[r2SCAN meta-GGA] Li6Al2TiO8 [P-1]: theoretical least direct gap = 5.31 eV
[DFT (PBE)] PbTaS2(0001) surface [P-6m2]: surface energy = 0.33 J/m2
[r2SCAN meta-GGA] Y6WO12 [R-3]: volume = 13.5 Å³/atom; vs experiment: volume 13.45 Å³/atom (diffraction)
[r2SCAN+rVV10] MnBrF [Pmmn]: formation energy = -2.00 eV/atom